## CdSnSeTe [R3m]
rVV10 results
lowest ω$_{opt}$(Γ) (< 0 if imaginary): 46.07 cm⁻¹

## VTi$_7$ [P$\bar{6}$m2]
MACE-MPA-0 (machine-learned potential) results
lowest ω$_{opt}$(Γ) (< 0 if imaginary): -41.21 cm⁻¹

## NbZrHfN$_3$ [P3m1]
PET-OMAD-S (machine-learned potential) results
lowest ω$_{opt}$(Γ) (< 0 if imaginary): 120.1 cm⁻¹

## AuCuSn2 [P-3m1]
PET-OMAD-S (machine-learned potential) results
lowest ω$_{opt}$(Γ) (< 0 if imaginary): 81.43 cm⁻¹

## fct iron platinum, +1% biaxial strain in the (001) plane
PBEsol results
lowest ω$_{opt}$(Γ) (< 0 if imaginary): 167.3 cm⁻¹

## NbTaK$_2$O$_6$ [Fm$\bar{3}$m], at 2.5 GPa
LDA results
lowest ω$_{opt}$(Γ) (< 0 if imaginary): 51.60 cm⁻¹
orientationally averaged electronic relative permittivity ε$_r$,∞: 5.923
direction-averaged n(0): 2.434
refractive index difference n$_e$ − n$_o$: 0.000
measured: KTa0.5Nb0.5O3 (alloy): refractive index 2.275 (film, at 488 nm)

## GeSi3 [Imm2], +1.5% biaxial strain in the (010) plane
PBEsol results
lowest ω$_{opt}$(Γ) (< 0 if imaginary): 71.77 cm⁻¹

## VTaBe$_2$P$_2$ [P$\bar{6}$m2]
MACE-MPA-0 (machine-learned potential) results
remark: doubtful: it relaxed to a cell whose proportions differ from the given one's by over 8%
lowest ω$_{opt}$(Γ) (< 0 if imaginary): 159.3 cm⁻¹

## CuGaAl [Fmmm]
LDA results
lowest ω$_{opt}$(Γ) (< 0 if imaginary): 93.05 cm⁻¹

## CuPt-ordered Ga$_2$PAs
GFN1-xTB (tight binding) results
lowest ω$_{opt}$(Γ) (< 0 if imaginary): 58.87 cm⁻¹

## ZnHgS$_2$ [P3m1]
SevenNet-0 (machine-learned potential) results
lowest ω$_{opt}$(Γ) (< 0 if imaginary): 45.87 cm⁻¹

## AlCoAg [R3m]
SevenNet-l3i5 (machine-learned potential) results
lowest ω$_{opt}$(Γ) (< 0 if imaginary): 73.52 cm⁻¹

## 4H-silicon carbide, +2% uniaxial strain along [0001]
r2SCAN results
lowest ω$_{opt}$(Γ) (< 0 if imaginary): 199.4 cm⁻¹
orientationally averaged electronic relative permittivity ε$_r$,∞: 6.681
direction-averaged n(0): 2.585
refractive index difference n$_e$ − n$_o$: 0.082
measured: SiC (4-layer polytype, P63mc): size of the birefringence 0.0543 (doped, at 584 nm, interference fringes in a prism); unstrained SiC (4H, P63mc): electronic permittivity 6.56 (in the basal plane), refractive index 2.7

## half-Heusler BiNiLu, -1% biaxial strain in the (001) plane
PBE results
lowest ω$_{opt}$(Γ) (< 0 if imaginary): 121.4 cm⁻¹

## PdNaKH$_4$ [I$\bar{4}$m2]
PET-OMAD-S (machine-learned potential) results
lowest ω$_{opt}$(Γ) (< 0 if imaginary): 87.12 cm⁻¹

## hexagonal-diamond germanium [P6$_3$/mmc], -1.5% uniaxial strain along [11-20]
r2SCAN results
lowest ω$_{opt}$(Γ) (< 0 if imaginary): 55.43 cm⁻¹

## wurtzite cadmium(II) oxide [P6$_3$mc]
PBEsol results
lowest ω$_{opt}$(Γ) (< 0 if imaginary): 54.50 cm⁻¹

## monoclinic Cd4TeSeS2 [Cm]
SevenNet-l3i5 (machine-learned potential) results
lowest ω$_{opt}$(Γ) (< 0 if imaginary): 30.86 cm⁻¹

## rock-salt tin antimonide, +0.5% uniaxial strain along [001]
r2SCAN results
lowest ω$_{opt}$(Γ) (< 0 if imaginary): 58.06 cm⁻¹

## GaIn$_3$Cd$_2$O$_8$ [R$\bar{3}$m]
MACE-MPA-0 (machine-learned potential) results
lowest ω$_{opt}$(Γ) (< 0 if imaginary): 82.58 cm⁻¹

## 1T-zirconium diselenide [P$\bar{3}$m1], on the lattice of SnSe2
PBE+D3(BJ) results
lowest ω$_{opt}$(Γ) (< 0 if imaginary): 104.6 cm⁻¹

## AgLiCl$_2$ [P3m1]
PBE results
lowest ω$_{opt}$(Γ) (< 0 if imaginary): 42.59 cm⁻¹
orientationally averaged electronic relative permittivity ε$_r$,∞: 3.028

## rock-salt VC [Fm-3m], +2% biaxial strain in the (001) plane, other dimensions held
r2SCAN results
lowest ω$_{opt}$(Γ) (< 0 if imaginary): 467.3 cm⁻¹

## W$_2$Se$_3$S, free-standing 2D crystal
GFN1-xTB (tight binding) results
lowest ω$_{opt}$(Γ) (< 0 if imaginary): 90.17 cm⁻¹

## wurtzite CdTe [P63mc], -2% biaxial strain in the (0001) plane
PBE results
lowest ω$_{opt}$(Γ) (< 0 if imaginary): 25.81 cm⁻¹

## SnFe$_4$Si$_3$ [R3]
SevenNet-0 (machine-learned potential) results
lowest ω$_{opt}$(Γ) (< 0 if imaginary): 114.6 cm⁻¹

## Ga$_2$TeSe [R3m]
r²SCAN+rVV10 results
lowest ω$_{opt}$(Γ) (< 0 if imaginary): 52.83 cm⁻¹

## In$_7$ScN$_8$ [C2/m]
PET-OMat-S (machine-learned potential) results
lowest ω$_{opt}$(Γ) (< 0 if imaginary): 81.62 cm⁻¹

## MnHfNi$_2$O$_6$ [R3]
PET-OMat-S (machine-learned potential) results
remark: not the ground state
lowest ω$_{opt}$(Γ) (< 0 if imaginary): 149.4 cm⁻¹

## HgSnSeTe [P4/mmm]
PET-OMAD-S (machine-learned potential) results
lowest ω$_{opt}$(Γ) (< 0 if imaginary): -29.76 cm⁻¹

## Mo$_2$Hf$_2$CN$_3$ [P$\bar{6}$m2]
PET-MAD-S 1.6 (machine-learned potential) results
lowest ω$_{opt}$(Γ) (< 0 if imaginary): 88.13 cm⁻¹

## Mg$_3$SSe$_2$ [P3m1]
PET-MAD-S 1.6+D3(BJ) (machine-learned potential) results
lowest ω$_{opt}$(Γ) (< 0 if imaginary): 48.56 cm⁻¹